{"compound": "Ir3Ge4", "space_group": "R-3m", "method": "r2SCAN meta-GGA", "atomic volume [A^3/atom]": 17}
{"compound": "orthorhombic ScTiRu", "space_group": "No. 47", "method": "DFT (PBEsol)", "atomic volume [A^3/atom]": 17}
{"compound": "MgHgO2", "space_group": "Pmmn", "method": "SevenNet-l3i5 (machine-learned potential)", "atomic volume [A^3/atom]": 13}
{"compound": "Ni2AuCuSn4", "space_group": "P-3m1", "method": "DFT (PBEsol)", "atomic volume [A^3/atom]": 18}
{"compound": "trigonal SiGe", "space_group": "No. 156", "method": "GFN1-xTB (tight binding)", "atomic volume [A^3/atom]": 23}
{"compound": "triclinic C13H12N2O2", "space_group": "No. 2", "system": "biaxial ε∥ = +1.6%, (001) plane", "method": "rVV10", "atomic volume [A^3/atom]": 9, "lab value": "unstrained C13H12N2O2 (P-1): volume = 10.06 Å³/atom (298 K, diffraction)"}
{"compound": "mitrofanovite Pt3Te4", "system": "P = 0.5 GPa", "method": "DFT (PBEsol)", "atomic volume [A^3/atom]": 23, "lab value": "Pt3Te4 (R-3m) at ambient pressure: volume = 23.21 Å³/atom (diffraction)"}
{"compound": "TaV2Nb2Si10", "space_group": "I4/mmm", "method": "r2SCAN meta-GGA", "atomic volume [A^3/atom]": 14}
{"compound": "monoclinic LuLiSSe", "space_group": "No. 12", "method": "DFT (PBEsol)", "atomic volume [A^3/atom]": 22}
{"compound": "orthorhombic BaSrZr2O6", "space_group": "No. 51", "system": "Pmma atomic arrangement with 33% mixed pairs", "method": "MACE-MPA-0 (machine-learned potential)", "atomic volume [A^3/atom]": 15}
{"compound": "orthorhombic InSbO4 (indium antimonate)", "space_group": "No. 63", "method": "PET-OMat-S (machine-learned potential)", "atomic volume [A^3/atom]": 15}
{"compound": "BaCa3Mg4P4H4", "space_group": "I4mm", "method": "r2SCAN meta-GGA", "atomic volume [A^3/atom]": 19}
{"compound": "hexagonal WVS2Se2", "space_group": "No. 187", "method": "rVV10", "atomic volume [A^3/atom]": 20}
{"compound": "hexagonal W3GaC2", "space_group": "No. 194", "system": "biaxial ε∥ = -0.8%, (0001) plane", "method": "r2SCAN meta-GGA", "atomic volume [A^3/atom]": 12}
{"compound": "LiAg2PCl6", "space_group": "R3", "system": "-1% biaxial strain in the (0001) plane", "method": "r²SCAN+D3(BJ)", "atomic volume [A^3/atom]": 31}
{"compound": "tetragonal Ti2Ag5", "space_group": "No. 139", "system": "uniaxial [100] strain of -1.5%", "method": "PET-OMat-S (machine-learned potential)", "atomic volume [A^3/atom]": 18}
{"compound": "HfPdNiGa", "space_group": "F-43m", "method": "MACE-MPA-0 (machine-learned potential)", "atomic volume [A^3/atom]": 15}
{"compound": "rhombohedral BaPb2Ta2O8", "space_group": "No. 160", "method": "DFT (PBEsol)", "atomic volume [A^3/atom]": 17}
{"compound": "rhombohedral Na4KI5", "space_group": "No. 166", "method": "SevenNet-0 (machine-learned potential)", "atomic volume [A^3/atom]": 37}
{"compound": "rhombohedral HfZr2Ti2O10", "space_group": "No. 160", "system": "P = 5 GPa", "method": "SevenNet-0 (machine-learned potential)", "atomic volume [A^3/atom]": 10}
{"compound": "rhombohedral InGa6N5As2", "space_group": "No. 160", "method": "MACE-MPA-0 (machine-learned potential)", "atomic volume [A^3/atom]": 15}
{"compound": "monoclinic Ba2PbO2S2", "space_group": "No. 11", "method": "DFT (PBEsol)", "atomic volume [A^3/atom]": 23}
{"compound": "tetragonal EuCuAs", "space_group": "No. 109", "method": "DFT (PBEsol)", "atomic volume [A^3/atom]": 20}
{"compound": "rhombohedral InGa6As7", "space_group": "No. 160", "system": "biaxial ε∥ = -1.6%, (0001) plane", "method": "HSE06 hybrid DFT", "atomic volume [A^3/atom]": 23}